Calculated properties

rock-salt MgSe in Fm-3m, -2% biaxial strain in the (001) plane by hybrid DFT (HSE06) => theoretical band gap 2.6 eV; vs experiment: unstrained MgSe (zinc blende, F-43m): band gap 4.05 eV (300 K)
cubic HfPtZn<sub>2</sub> in Fm-3m by hybrid DFT (HSE06) => theoretical band gap 0.0 eV
monoclinic Cu<sub>2</sub>ZnSnSeS<sub>3</sub> in Cm by DFT (r2SCAN) (remark: doubtful: the gap is so narrow that the bands may be crossed or inverted) => theoretical band gap 0.0 eV
tetragonal HfPtPd<sub>2</sub> in I4/mmm by HISS => theoretical band gap 0.0 eV
Mg4ZnS2Se3 in Imm2, -0.75% biaxial strain in the (001) plane by HISS => theoretical band gap 4.1 eV
β-NbNO by AM05 => theoretical band gap 1.6 eV; vs experiment: NbNO (P21/c): optical gap 2.1 eV (at an unstated temperature, on a film)
rhombohedral Ag<sub>3</sub>ScCl<sub>6</sub> in R-3 by r²SCAN+D3(BJ)-ATM => theoretical band gap 3.1 eV
orthorhombic HgMgSe<sub>2</sub> in Pmc2<sub>1</sub> by B3PW91 => theoretical band gap 1.9 eV